Calculated properties

When B-Ta2O5 [C2/c, #15] (biaxial ε_∥ = +1.5%, (001) plane) is calculated with HSE, the cell volume per atom is 12.2 Å³ per atom. Experiment gives unstrained Ta2O5 (Pmmm) a volume of 12.73 Å³/atom (diffraction).

We ran PBEsol+D3(BJ) on C20F18 [C2, #5] (remark: doubtful: it includes the strain energy of another functional's geometry) and found that its formation energy from the elements is -0.84 eV per atom.

When NiAl2Cu3 [Pmmm, #47] is calculated with SevenNet-l3i5 (machine-learned potential) (remark: without LO-TO splitting), the highest-frequency Γ mode without LO–TO splitting is 305 cm⁻¹.

We ran HSE on Ti5W4Ir [P4/mmm] and found that its elastic stiffness coefficient c33 is 277.9 GPa, its elastic stiffness coefficient c44 is 57.55 GPa, its Poisson's ratio ν_H in the Hill approximation is 0.385, its longitudinal wave velocity of the polycrystalline aggregate is 4.816 km/s, its transverse sound velocity v_t of the polycrystalline aggregate is 2.082 km/s and its Debye temperature from elastic constants is 280.6 K.

When Ge3SiC4 [P-6m2] (-1% uniaxial strain along [11-20]) is calculated with HSE, the calculated direct gap E_g,dir is 2.310 eV.

When HfCoSi [Pnma, #62] is calculated with MACE-MPA-0 (machine-learned potential), the cell volume per atom is 14.5 Å³ per atom.

We ran OFR2 on Ni3Cd [I4/mmm, #139] (with the lattice vectors of Ni3Ga) and found that its near-Fermi-level density of states (DOS, window half-width ≈ 0.2 eV) is 1.135 states/eV per atom, its mean magnitude of the group velocity on the Fermi surface is 2.052 10⁵ m/s, its electron spin polarization in an energy window around E_F is -61.60 % and its largest single-site spin moment (m_max) is 0.408 μ_B.

We ran PBEsol+SOC on UPt4B [P6/mmm, #191] (biaxial ε_∥ = +0.5%, (11-20) plane) and found that its net spin moment is 0.28 μB/atom.

When CBr3F3Ge [C2/m, #12] (external pressure of 1 GPa) is calculated with r2SCAN+D3(BJ), the electron band mass is 1.58 m_e.

When BaFeCoP2O8 [R3] is calculated with OFR2, the net spin moment is 0.54 μB/atom.

When FeAgO4 [I-4, #82] ((100)-plane biaxial strain: +1.6%, cell clamped out of plane) is calculated with HSE, the largest single-site spin moment (m_max) is 1.453 μ_B.

We ran LDA (VWN) on Pt3Cu4 [R3m, #160] (external pressure of 6 GPa) and found that its near-Fermi-level density of states (DOS, window half-width ≈ 0.2 eV) is 0.491 states/eV per atom.

When Ir3Si4 [R-3m, #166] is calculated with optPBE-vdW, the cell volume per atom is 15.8 Å³ per atom.

When La2IrGe [P21/m, #11] is calculated with GGA-PBEsol, the cell volume per atom is 24.8 Å³ per atom.

When ZrTa2Fe3 [P4/mmm, #123] is calculated with LDA (VWN), the calculated bandgap is 0.00 eV.

When CdZnSe2 [P3m1, #156] (biaxial ε_∥ = -2.4%, (0001) plane) is calculated with PET-OMat-S+D3(BJ) (machine-learned potential), the energy difference ΔE with respect to the unstrained lattice is 9.157 meV/atom and the avg. in-plane stress (+ = tension) is -2.432 GPa.

When Rb2AsGeH [P21/m, #11] is calculated with rev-vdW-DF2, the calculated bandgap is 0.22 eV.

We ran DFT-LDA on Y2Ag2Ga3 [C2/m, #12] and found that its near-Fermi-level density of states (DOS, window half-width ≈ 0.2 eV) is 0.437 states/eV per atom.

When Co5PbGe [P4/mmm, #123] is calculated with HSEsol, the near-Fermi-level density of states (DOS, window half-width ≈ 0.2 eV) is 0.283 states/eV per atom, the electron spin polarization in an energy window around E_F is -16.94 % and the largest single-site spin moment (m_max) is 1.989 μ_B.

We ran r²SCAN on TiRh4Zn2Ge [P4/mmm, #123] (P4/mmm-ordered, unlike-pair fraction 33%) and found that its near-Fermi-level density of states (DOS, window half-width ≈ 0.4 eV) is 0.300 states/eV per atom and its ΔE relative to the P4/mmm ordered structure (100% unlike pairs) is -17.34 meV/atom.

We ran RS-DDH on ZnBr3 [C2, #5] (with the lattice vectors of CdBr3) and found that its calculated bandgap is 4.53 eV.

We ran vdW-DF2 on MgCoSn2 [Cmcm, #63] and found that its near-Fermi-level density of states (DOS, window half-width ≈ 0.2 eV) is 0.566 states/eV per atom.

When L12 FePt3 (uniaxially strained by +0.8% along [111]) is calculated with MACE-MPA-0 (machine-learned potential) (remark: not the ground state), the cell volume per atom is 15.0 Å³ per atom. As measured, unstrained FePt3 (Pm-3m) has a volume of 14.42 Å³/atom (diffraction).

When CaB2F8 [P-3m1, #164] is calculated with r2SCAN+rVV10 (remark: doubtful), the harmonic average of the effective mass of holes over crystal directions is 7.040 m_e.